{"compound": "monoclinic HfO2", "space_group": "P21/c", "system": "(001) surface, d_slab = 13.2 Å", "method": "DFT-LDA", "conduction band minimum below the vacuum level [eV]": 3.8, "measured": "HfO2 (phase not stated): electron affinity = 2.7 eV"}
{"compound": "tetragonal GaIn2P3", "space_group": "I-4m2", "system": "(100) surface, d_slab = 4.0 Å", "method": "DFT (PBE)", "remark": "doubtful: it includes the strain energy of another functional's geometry", "specific surface energy [J/m2]": 0.5}
{"compound": "monoclinic Sn2Si2Ge3C", "space_group": "Cm", "system": "(010) surface, d_slab = 7.8 Å", "method": "DFT (PBE)", "electronic density of states near the Fermi level (within about 0.2 eV) [states/eV per atom]": 0.339}
{"compound": "hexagonal SnMn3", "space_group": "P63/mmc", "system": "Pb_Sn, 16.7% Pb substitution", "method": "DFT (PBEsol)", "electronic density of states near the Fermi level (within about 0.4 eV) [states/eV per atom]": 1.102, "spin polarization near E_F [%]": 29.14, "total magnetic moment per cell [Bohr magnetons]": 29.83, "largest local spin magnetic moment μ_spin [Bohr magnetons]": 1.691}
{"compound": "monoclinic Al7InSr2", "space_group": "C2", "system": "neutral V_Sr, 30-atom supercell, elemental reference states", "method": "vdW-DF-C09", "remark": "doubtful: it includes the strain energy of another functional's geometry", "formation energy E_f [eV]": 3.3}
{"compound": "B33 NiZr", "space_group": "Cmcm", "method": "DFT (PBE)", "cell volume per atom [Å3/atom]": 17, "measured": "volume = 16.65 Å³/atom (diffraction)"}
{"compound": "rhombohedral AlInSc2O6", "space_group": "R3", "system": "Mo_In, on 1 of 4 sublattice sites", "method": "DFT (PBE)", "total magnetic moment per cell [Bohr magnetons]": 3.001, "largest local spin magnetic moment μ_spin [Bohr magnetons]": 2.252}
{"compound": "tetragonal CuNaSe", "space_group": "P4/nmm", "system": "(100) surface, d_slab = 4.0 Å", "method": "revPBE", "conduction band minimum below the vacuum level [eV]": 2.5}
{"compound": "SiO2", "system": "(001) film, about 9 Å thick", "method": "rev-vdW-DF2", "calculated lowest direct band-gap energy E_dir [eV]": 3.438}
{"compound": "wurtzite MgTe", "system": "(10-10) surface, d_slab = 16.0 Å", "method": "HSE06@PBE", "ionization potential [eV]": 6.3}
{"compound": "orthorhombic Al5GaAs5P", "space_group": "Pmm2", "method": "DFT-LDA", "remark": "doubtful", "conduction-band effective mass [m_0]": 0.37}
{"compound": "LaNiBN", "space_group": "P4/nmm", "system": "(100) surface, 7.5 Å film", "method": "DFT (PBE)", "WF [eV]": 2.9}